| compound | space group | system | method | remark | result | measured |
|---|---|---|---|---|---|---|
| Si<sub>3</sub>Ge<sub>3</sub>N<sub>8</sub> | No. 6 | +2.25% equibiaxial strain in (010) | HSE06@PBE | - | theoretical band gap 4.14 eV | - |
| Li<sub>2</sub>AgAl | No. 225 | using the Li<sub>2</sub>AgSn cell parameters | RPBE | without LO-TO splitting | highest zone-center phonon 317 cm⁻¹ | - |
| willemite-II Si<sub>3</sub>N<sub>4</sub> | - | - | PW91 | - | formation energy -1.04 eV per atom | Si3N4 (β, P63): formation enthalpy -827.8 kJ/mol |
| WMo3Si8 | C2/m | +1.6% biaxial strain in the (001) plane, other dimensions held | GGA-PBEsol | - | theoretical band gap 0.00 eV | - |
| InGaTe<sub>2</sub> | No. 123 | - | SevenNet-l3i5 (machine-learned potential) | - | volume 29.1 Å³ per atom | - |
| CeOS | - | sheet | r²SCAN | doubtful: the gap is so narrow that the bands may be crossed or inverted | theoretical band gap 0.09 eV | - |
| Sb2CoFeO6 | R3 | - | LDA+U | - | largest spin moment on one atom 4.160 μB | - |
| α-CoSO<sub>4</sub> | - | under 4.5 GPa pressure | PBEsol+U | - | largest spin moment on one atom 2.742 μB | CoSO4 (α, Cmcm) at ambient pressure: ordered moment 3.3 μB (for Co, 4.2 K) |
| Ba2TiSnO6 | Fm-3m | - | PBE0 | - | theoretical band gap 5.31 eV | - |
| Mg<sub>2</sub>CdZnO<sub>4</sub> | No. 6 | - | WC | - | electron effective mass 0.24 electron masses | - |
| ZrTi4N5 | Immm | - | r²SCAN | - | density of states within about 0.2 eV of the Fermi level 0.403 states/eV per atom | - |
| Li<sub>4</sub>OI<sub>2</sub> | - | nanosheet, both in-plane lattice constants changed by +1.5% | LDA | - | electron affinity 2.02 eV | - |
| NaLiNbS<sub>2</sub> | No. 156 | - | GGA-PBEsol | - | theoretical band gap 0.00 eV | - |
| Sr2RuNbO6 | I4/m | -1.5% biaxial strain in the (001) plane | GGA-PBEsol | - | volume 12.1 Å³ per atom | - |
| Al4PAs3 | Pmm2 | +3% biaxial strain in the (001) plane, other dimensions held | PBEsol+D3(BJ) | - | hole mass (harmonic mean over directions) 0.248 m_e; energy relative to the unstrained cell 20.41 meV/atom; mean in-plane stress, positive in tension 4.756 GPa | - |
| MoPtNiAl<sub>3</sub> | No. 38 | under uniaxial strain of +1.2% in the [100] direction | r²SCAN | - | longest distance from Mo to its first shell of neighbours 2.948 Å; mean transverse strain -0.431 % | - |
| wurtzite InAs | P63mc | - | GGA-PBE | - | volume 29.6 Å³ per atom | InAs (F-43m): volume 27.79 Å³/atom (diffraction) |
| Lu<sub>2</sub>CoO<sub>4</sub> | No. 62 | - | r²SCAN | - | largest spin moment on one atom 2.580 μB | - |
| InGaNAs | No. 156 | - | GGA-PBE | - | formation energy -0.07 eV per atom | - |
| MoW<sub>3</sub> | No. 225 | +1% equibiaxial strain in (001) | optB88-vdW | doubtful: the k-mesh, or the interpolation on it, may be too coarse | density of states within about 0.2 eV of the Fermi level 0.517 states/eV per atom; mean Fermi velocity 5.067 10⁵ m/s | - |
| TaNbC<sub>2</sub> | No. 10 | - | PET-OMAD-S (machine-learned potential) | - | volume 11.0 Å³ per atom | - |
| NaMn<sub>3</sub>Fe<sub>4</sub>O<sub>12</sub> | No. 204 | - | PBE+U | - | volume 10.4 Å³ per atom | - |
| AlPb<sub>2</sub>TaO<sub>6</sub> | No. 225 | - | SevenNet-0 (machine-learned potential) | without LO-TO splitting | highest zone-center phonon 811 cm⁻¹ | - |
| GeSi<sub>2</sub>C<sub>2</sub>Sn | No. 44 | - | LAK | - | volume 15.5 Å³ per atom | - |